Computed values

With PBE+D3(BJ), we obtain for CdSnO2 (P4mm) a mean atomic volume of 17.0 A^3/atom.

Calculations on hexagonal close-packed rhenium (ε_[1-100] = +1.6%, uniaxial) with r²SCAN yield a density of states within about 0.2 eV of the Fermi energy of 0.779 states/eV per atom, a strain energy per atom of 5.317 meV per atom and a longitudinal stress in uniaxial tension (+) or compression (−) of 7.295 GPa.

With PBE+D3(BJ), we obtain for hawleyite (cadmium sulfide) (ε_[111] = +2%, uniaxial) a min. optical phonon freq. at Γ (imag. as negative) of 229.5 cm-1.

With HSE06@PBE, we obtain for HfSnO4 (P-4m2, tetragonal) (pressure: 20 GPa) a calculated lowest direct band-gap energy E_dir of 4.045 eV.

Calculations on pyrite-type magnesium ditelluride (+0.75% biaxial strain parallel to (111)) with GGA-PBE (remark: without LO-TO splitting) yield an ω_max(Γ) of 208 cm-1.

Calculations on W2Se3Te (Imm2, orthorhombic) with PBE+D3(BJ) yield a calculated energy band gap of 0.84 eV.

With GGA-PBE, we obtain for Mn3Zn (I4/mmm, tetragonal) a density of states within about 0.2 eV of the Fermi energy of 0.894 states/eV per atom, an avg. Fermi velocity vF of 3.021 10⁵ m/s, an electron spin polarization in an energy window around EF of -35.77 % and a max. atomic spin moment ms of 2.421 μ_B.

With r²SCAN, we obtain for alpha-cristobalite silica (P41212, tetragonal) (-1.2% biaxial strain parallel to (001)) a calculated lowest direct band-gap energy E_dir of 6.190 eV. Measurements on unstrained SiO2 (P42/mnm) find an optical gap of 8.75 eV (single crystal, 290 K, optical absorption threshold).

With GGA-PBE, we obtain for Li6AsO5Cl (F-43m, cubic) (remark: doubtful) a hole conductivity effective mass (directional harmonic mean) of 2.586 mₑ.

Calculations on CoPdNi2Ge4 (Pm) (-1.2% biaxial strain in the (001) plane) with r²SCAN+rVV10 yield a density of states within about 0.2 eV of the Fermi energy of 0.304 states/eV per atom.

Calculations on SrMgS2 (R-3m, rhombohedral) (ε_[11-20] = +2%, uniaxial) with LAK yield a strain energy per atom of 1.971 meV per atom and a longitudinal stress in uniaxial tension (+) or compression (−) of 1.465 GPa.

With LAK, we obtain for Co2CuAl2 (I4/mmm, tetragonal) a total magnetic moment per atom of 0.59 μ_B/atom.

With HSE06@PBE, we obtain for sodium alanate (P42/nmc, tetragonal) a calculated lowest direct band-gap energy E_dir of 5.095 eV.

With PET-MAD-S 1.6 (machine-learned potential), we obtain for Hf3Mo3C2N4 (P-3m1, trigonal) a mean atomic volume of 11.4 A^3/atom.

With GGA-PBE, we obtain for MnIr3 (Cmcm, orthorhombic) a density of states within about 0.4 eV of the Fermi energy of 0.939 states/eV per atom and a max. atomic spin moment ms of 2.296 μ_B.

Calculations on Ge2ZrTiO6 (R3m) (+2.4% uniaxial strain along [0001]) with GGA-PBEsol yield a strain energy per atom of 2.144 meV per atom and a longitudinal stress in uniaxial tension (+) or compression (−) of 2.446 GPa.

Calculations on Ga5P3As2 (R3m, rhombohedral) (ε_[1-100] = -3%, uniaxial) with PET-OMat-S (machine-learned potential) yield a strain energy per atom of 7.057 meV per atom and a longitudinal stress in uniaxial tension (+) or compression (−) of -3.439 GPa.

With r²SCAN, we obtain for CsTaS3 (P63mc, hexagonal) (+1% biaxial strain parallel to (0001)) a strain energy per atom of 0.524 meV per atom and an average of the two in-plane principal stresses (tension taken as positive) of 0.378 GPa.

Calculations on BiSb3Se2Te4 (Imm2, orthorhombic) with r²SCAN yield a mean atomic volume of 30.7 A^3/atom.

With GGA-PBEsol, we obtain for ZrNbN2 (P4/mmm, tetragonal) (-3% biaxial strain parallel to (001)) an a of 3.057 angstrom, a c-axis length of 4.508 angstrom, a mass per unit volume of 8.361 g/cc, a ⟨dNN⟩ of 2.162 angstrom, a minimum first-shell distance around Nb of 2.162 angstrom and a maximum distance from Nb to its first-shell neighbors of 2.254 angstrom.

With MACE-MPA-0 (machine-learned potential), we obtain for normal spinel magnesium orthostannate a mean atomic volume of 11.6 A^3/atom.

With LDA, we obtain for Sr2AlTaO6 (P4/mmm) a calculated energy band gap of 0.99 eV.

Calculations on In5SbAs4 (I-4m2, tetragonal) with vdW-DF yield a min. optical phonon freq. at Γ (imag. as negative) of 32.81 cm-1.

With CHGNet 0.3.0 (machine-learned potential), we obtain for CSi2O6 (C222, orthorhombic) (pressure: 2 GPa) a mean atomic volume of 11.8 A^3/atom.